{"formula": "NaSrSb", "sg": "F-43m", "case": "on the lattice of NaSrAs", "xc": "WC", "calculated energy band gap [eV]": 1.59}
{"formula": "Nb2W3Mo4", "sg": "P-3m1", "case": "-0.5% biaxial strain in the (0001) plane", "xc": "hybrid DFT (HSE06)", "V/N [Å3/atom]": 15.9}
{"formula": "B2NP", "sg": "P3m1, No. 156", "case": "+3% biaxial strain in the (10-10) plane", "xc": "DFT (PBEsol)", "E_strained − E_unstrained [meV/atom]": 26.95, "average in-plane stress (σxx + σyy)/2 (tensile > 0) [GPa]": 15.77}
{"formula": "KAlBiH", "sg": "P3m1, No. 156", "xc": "SevenNet-l3i5 (machine-learned potential)", "V/N [Å3/atom]": 27.8}
{"formula": "LaY2NC2", "sg": "P-3m1, No. 164", "case": "+2% biaxial strain in the (0001) plane", "xc": "r2SCAN+SOC", "V/N [Å3/atom]": 17.5}
{"formula": "nickel monosilicide", "sg": "P63/mmc, No. 194", "xc": "DFT (r2SCAN)", "V/N [Å3/atom]": 15.1, "lab value": "NiSi (Pnma): volume 12.09 Å³/atom (diffraction)"}
{"formula": "La3TaO7", "sg": "C2221, No. 20", "xc": "SevenNet-l3i5 (machine-learned potential)", "wavenumber of the lowest-lying optical phonon at the Brillouin zone centre (negative if imaginary) [1/cm]": 61.47}
{"formula": "Pb5C2Ge3", "sg": "R3m, No. 160", "case": "at 4 GPa", "xc": "MACE-MPA-0 (machine-learned potential)", "V/N [Å3/atom]": 24.6}
{"formula": "ordered MnS0.25Se0.75", "sg": "Cm, No. 8", "xc": "DFT (PBEsol)", "remark": "not the ground state", "D(E) averaged from about 0.2 eV below to about 0.2 eV above EF [states/eV per atom]": 0.550, "near-EF spin polarization [%]": -43.15, "maximum site-projected spin moment [μB]": 4.283}
{"formula": "PdIn", "sg": "P6/mmm, No. 191", "xc": "DFT (LDA)", "D(E) averaged from about 0.2 eV below to about 0.2 eV above EF [states/eV per atom]": 0.430}
{"formula": "Pb2TiNbO6", "sg": "P4/mmm, No. 123", "case": "+2% biaxial strain in the (001) plane, other dimensions held", "xc": "hybrid DFT (HSE06)", "D(E) averaged from about 0.2 eV below to about 0.2 eV above EF [states/eV per atom]": 0.219, "E_strained − E_unstrained [meV/atom]": 13.82, "average in-plane stress (σxx + σyy)/2 (tensile > 0) [GPa]": 8.296}
{"formula": "BaPd2Sn", "sg": "C2/m", "xc": "DFT (r2SCAN)", "calculated energy band gap [eV]": 0.00}
{"formula": "methane", "sg": "I-43m, No. 217", "case": "at 1 GPa", "xc": "vdW-DF-C09", "remark": "without LO-TO splitting", "ω_max(Γ) [1/cm]": 3035}
{"formula": "Al2HfN2", "sg": "R-3m", "xc": "SevenNet-0 (machine-learned potential)", "remark": "doubtful: it includes the strain energy of another functional's geometry", "E_form [eV per atom]": -0.89}
{"formula": "alpha-titanium", "sg": "P63/mmc, No. 194", "case": "+2.4% biaxial strain in the (10-10) plane", "xc": "HISS", "wavenumber of the lowest-lying optical phonon at the Brillouin zone centre (negative if imaginary) [1/cm]": -79.99}
{"formula": "MgPtPd2", "sg": "P4/mmm, No. 123", "case": "-2% biaxial strain in the (001) plane", "xc": "optPBE-vdW", "remark": "doubtful", "E_strained − E_unstrained [meV/atom]": 4.794}
{"formula": "zirconium disulfide", "sg": "P21/c, No. 14", "xc": "PET-OMAD-S (machine-learned potential)", "V/N [Å3/atom]": 19.8}
{"formula": "HfTaAsP", "sg": "P-6m2, No. 187", "xc": "DFT (r2SCAN)", "D(E) averaged from about 0.2 eV below to about 0.2 eV above EF [states/eV per atom]": 0.398}
{"formula": "zinc-blende GaSb", "sg": "F-43m", "case": "+2.25% shear strain between [110] and [001]", "xc": "PET-OMat-S (machine-learned potential)", "E_strained − E_unstrained [meV/atom]": 1.838, "shearing stress [GPa]": 0.858}
{"formula": "Hg5S4Te", "sg": "P3m1", "xc": "MACE-MPA-0 (machine-learned potential)", "remark": "without LO-TO splitting", "ω_max(Γ) [1/cm]": 253}
{"formula": "SbB3P2As2", "sg": "P3m1, No. 156", "case": "on the lattice of AlB3P2As2", "xc": "GFN1-xTB (tight binding)", "D(E) averaged from about 0.2 eV below to about 0.2 eV above EF [states/eV per atom]": 0.310}
{"formula": "A15 V3Pt", "xc": "DFT (r2SCAN)", "remark": "without LO-TO splitting", "ω_max(Γ) [1/cm]": 273}
{"formula": "In4NPAs2", "sg": "I-4, No. 82", "xc": "GFN1-xTB (tight binding)", "remark": "without LO-TO splitting", "ω_max(Γ) [1/cm]": 396}
{"formula": "full-Heusler NbFe2Ga", "xc": "DFT (PBEsol)", "remark": "doubtful: the gap is so narrow that the bands may be crossed or inverted", "calculated direct gap Eg,dir [eV]": 0.068}